Au2Ga2SiO4 [P-3m1]
functional: r2SCAN
volume: 12.8 Å³ per atom

Ba6Ni3Sc2IrO18 [R-3m, #166]
functional: r2SCAN+U
volume: 13.7 Å³ per atom

CaIrO3F [Pbcn]
functional: r2SCAN
volume: 12.3 Å³ per atom

TiIn2Ge [P4/nmm, #129]
functional: r2SCAN
volume: 22.1 Å³ per atom

Ru2IrO7 [P2_1/c, #14]
functional: r2SCAN+rVV10
volume: 11.0 Å³ per atom

Rb2CrSe2 [Immm, #71]
functional: HSE06
volume: 31.2 Å³ per atom

Sc2MoN4 [P3m1, #156]
functional: r2SCAN
volume: 10.6 Å³ per atom

Mn3Cu2 [I4/mmm, #139]
functional: r2SCAN
volume: 13.3 Å³ per atom

ZrSnSiO6 [C2/m, #12]
functional: r2SCAN+rVV10
volume: 11.2 Å³ per atom

RhTaMoO7 [P2_1, #4]
functional: r2SCAN+rVV10
volume: 11.5 Å³ per atom

MgVCrCuZnSn [C2/m]
functional: r2SCAN
volume: 16.1 Å³ per atom

InZr3N5 [Cmcm]
functional: r2SCAN
volume: 12.4 Å³ per atom

La9Co2Bi9 [I4/mmm, #139]
functional: PBEsol
volume: 32.2 Å³ per atom

CoGaAl2 [Cm, #8]
functional: r2SCAN
volume: 14.3 Å³ per atom

MgMo3O6 [Pc]
functional: r2SCAN+U
volume: 11.6 Å³ per atom

TcAlC2 [P6_3/mmc, #194]
functional: r2SCAN
volume: 9.4 Å³ per atom

GeAt2 [P-3m1]
functional: vdW-DF-cx
volume: 37.0 Å³ per atom

ZrTa2O7 [Ima2, #46]
functional: r2SCAN+rVV10
volume: 12.2 Å³ per atom

Zn2OTe [P-4m2, #115]
functional: r2SCAN+rVV10
volume: 18.5 Å³ per atom

Ti6Mo2Fe11 [P-6m2]
functional: r2SCAN
volume: 13.5 Å³ per atom

CuAuGeSe3 [Pca2_1, #29]
functional: r2SCAN+rVV10
volume: 23.7 Å³ per atom

AgCuRhTiO4 [P4/nmm]
functional: r2SCAN+U
volume: 14.8 Å³ per atom

ZrSnGe2 [Cmcm, #63]
functional: r2SCAN
volume: 20.5 Å³ per atom

InC2 [P-3, #147]
functional: r2SCAN+rVV10
volume: 15.3 Å³ per atom

GeSbAsSe5 [Pnn2, #34]
functional: r2SCAN+rVV10
volume: 27.2 Å³ per atom

Ag5Sb [P-62c, #190], without spin polarization
functional: r2SCAN+rVV10
volume: 18.3 Å³ per atom

Al4O5 [P-1, #2]
functional: r2SCAN
volume: 9.6 Å³ per atom

MoB [I41/amd]
functional: r2SCAN
volume: 10.3 Å³ per atom
experiment: volume = 10.23 Å³/atom (diffraction)

Sr3CoNbN4 [P21/c]
functional: r2SCAN
volume: 17.2 Å³ per atom

Al2MoO6 [Pbcm, #57]
functional: r2SCAN
volume: 15.4 Å³ per atom

Al5Sb4P [P2_1, #4]
functional: r2SCAN+rVV10
volume: 27.1 Å³ per atom

BaZnSbTe4 [P21/m]
functional: r2SCAN
volume: 34.3 Å³ per atom